Computed values

compound & symmetry & case & experimental value & functional & remark & calculated VBM–CBM gap [eV] \\
\hline
CuGe & P6/mmm & - & - & PBE & - & 0.00 \\
MgCdGe$_{2}$P$_{4}$ & I$\bar{4}$ & (001) plane strained biaxially by -2.4% & - & vdW-DF & - & 1.63 \\
ZrSiC$_{2}$ & Cm & - & - & HSE06 & - & 1.01 \\
colquiriite LiCaAlF$_{6}$ & - & (0001) plane strained biaxially by +2% & unstrained LiCaAlF6 (P-31c): optical gap = 11.07 eV (VUV absorption edge at 112 nm) & HSE06 & - & 9.75 \\
Ta$_{3}$W$_{2}$Pt$_{5}$ & P4/mmm & (001) plane strained biaxially by -2.25% & - & PBE+rVV10L & - & 0.00 \\
MgSc$_{2}$C$_{2}$ & P$\bar{6}$m2 & - & - & HSEsol & - & 0.66 \\
CaF$_{2}$ & Pmc2$_{1}$ & - & CaF2 (Fm-3m): band gap = 12.0 eV & GW (G0W0@PBE) & - & 10.02 \\
In$_{2}$TeS & Fmmm & biaxially strained by +1% in the (001) plane, cell otherwise fixed & - & r2SCAN & - & 0.25 \\
RbH$_{8}$InN$_{4}$ & P4/n & (001) plane strained biaxially by -0.75% & - & PBE & - & 2.59 \\
Mg$_{2}$CdZnS$_{4}$ & I$\bar{4}$2m & (001) plane strained biaxially by -2.4% & - & HSE06@PBE & - & 3.30 \\
BaSrPd$_{4}$P$_{4}$ & C2/m & - & - & PBE & - & 0.00 \\
In2Ga2AlSb5 & Imm2 & +3% biaxial strain in the (001) plane & - & HSE06 & doubtful: the step to a band edge, which was taken from another method's bands, may not hold here & 0.00 \\
Al$_{3}$NAs$_{2}$ & P3m1 & - & - & TPSS & - & 0.00 \\
HfTiTaN$_{3}$ & P$\bar{3}$m1 & biaxially strained by +1.5% in the (0001) plane, cell otherwise fixed & - & LDA & - & 0.00 \\
Ca2SnPBr3 & P4/mmm & +0.75% uniaxial strain along [100] & - & r2SCAN & - & 0.00 \\
RhCu$_{2}$ & I4/mmm & - & - & PBEsol & - & 0.00 \\